* CuPt-ordered Ga0.5Al0.5As, uniaxial strain ∥ [0001]: +0.75%: PBEsol0 (remark: doubtful: the k-mesh, or the interpolation on it, may be too coarse) theoretical lowest direct bandgap 2.274 eV
* LaBiAl2O6 in I-42m, #121: RPBE theoretical lowest direct bandgap 2.642 eV
* ordered W0.5Mo0.5O3 in P4/n, #85, (001) plane strained biaxially by +1.5%, remaining dimensions unchanged: HSE06@PBE theoretical lowest direct bandgap 1.778 eV
* TiO2 in P4_2/mnm, #136, with the lattice vectors of SnO2: GGA-PBEsol theoretical lowest direct bandgap 1.518 eV [expt.: unstrained TiO2 (rutile, P42/mnm): smallest direct gap = 3.2 eV]
* Cs2Pb2Br3Cl3 in R-3m, #166, biaxially strained by -1% in the (0001) plane: rev-vdW-DF2 theoretical lowest direct bandgap 1.839 eV [expt.: unstrained CsPbBr1.5Cl1.5 (alloy, Pnma): band gap = 2.72 eV]
* InSe in R3m, #160, biaxially strained by +0.75% in the (0001) plane: B3LYP theoretical lowest direct bandgap 1.102 eV [expt.: unstrained InSe (rhombohedral, R3m): smallest direct gap = 1.35 eV]
* TiMoS2Se2 in P3m1, #156, -1.5% strain along [1-100], no Poisson relaxation: GFN1-xTB (tight binding) (remark: doubtful: it relaxed to a cell whose proportions differ from the given one's by over 8%) theoretical lowest direct bandgap 0.437 eV
* BaSrGa4Te8 in C2, +1.5% uniaxial strain along [001]: HSE06@PBE theoretical lowest direct bandgap 1.266 eV
* ZrSi3O8 in R3m: HSE06@PBE theoretical lowest direct bandgap 6.155 eV
* ordered Hf0.5Zr0.5O2 in P-4m2, #115, biaxially strained by +4.5% in the (001) plane: GW (G0W0@PBE) theoretical lowest direct bandgap 4.925 eV
* CuTaS3 in Pnma, #62: PW91 theoretical lowest direct bandgap 0.415 eV [expt.: band gap = 1.24 eV (photoluminescence)]
* Y3CF5 in P-62m, #189: HSE06@PBE theoretical lowest direct bandgap 2.269 eV
* ordered SnS1.5Se0.5 in P3m1, #156: HSE06@PBE theoretical lowest direct bandgap 1.731 eV
* W2Mo2S3Te5 in Pm, #6: rev-vdW-DF2 theoretical lowest direct bandgap 0.336 eV
* 2H-Si0.5Ge0.5: GFN1-xTB (tight binding) theoretical lowest direct bandgap 1.050 eV
* cubic HgF2, at 5 GPa: PBE0@PBE theoretical lowest direct bandgap 3.732 eV
* RbO3Br in R3m: GW (G0W0@PBE) theoretical lowest direct bandgap 6.194 eV
* BaTiO3 in Pm-3m, #221, with the lattice vectors of SrTiO3: HSE theoretical lowest direct bandgap 3.399 eV [expt.: unstrained BaTiO3 (Pm-3m): band gap = 3.41 eV (thermal gap from high-temperature equilibrium conductivity (above 600 C), conductivity minimum vs PO2)]
* AgNaCl2 in R-3m: HSE06@PBE theoretical lowest direct bandgap 4.165 eV
* SnO2 in P4_2/mnm, #136, with the lattice vectors of RuO2: r²SCAN theoretical lowest direct bandgap 3.639 eV [expt.: SnO2 (P42/mnm): band gap = 3.6 eV (n-type)]
* B2NP in R3m, #160: optB88-vdW theoretical lowest direct bandgap 1.683 eV
* antifluorite Mg2Pb, at 2 GPa: HSE theoretical lowest direct bandgap 0.955 eV
* CSi3O8 in P3m1, #156: HSE06@PBE theoretical lowest direct bandgap 7.149 eV
* Na2GeO3 in Cmc2_1, #36, biaxially strained by +0.75% in the (001) plane: HSE06@PBE theoretical lowest direct bandgap 5.026 eV
* TlAuSnF6 in P3m1: HSE06@PBE theoretical lowest direct bandgap 3.429 eV
* Sr2PdO3 in Immm, #71, +2% strain along [001], no Poisson relaxation: HSE06@PBE theoretical lowest direct bandgap 2.329 eV
* GaAlO3 in Cm, #8, biaxially strained by -1% in the (001) plane: GGA-PBE theoretical lowest direct bandgap 3.200 eV [expt.: GaAlO3 (alloy, R-3c): band gap = 6.45 eV (film, XPS energy-loss onset)]
* Hf2GeSiO8 in P3m1, #156: GGA-PBEsol theoretical lowest direct bandgap 3.769 eV
* SbAlSe2Te, 2D sheet: r²SCAN theoretical lowest direct bandgap 0.982 eV
* In2GaP3 in P3m1: PBE+SOC theoretical lowest direct bandgap 0.574 eV
* ordered Ge1.5Si1.5N4 in R3, #146, biaxially strained by +0.8% in the (0001) plane: HSE06@PBE theoretical lowest direct bandgap 4.616 eV
* BaZnOS in Cmcm, #63: r2SCAN+D3(BJ)-ATM theoretical lowest direct bandgap 2.973 eV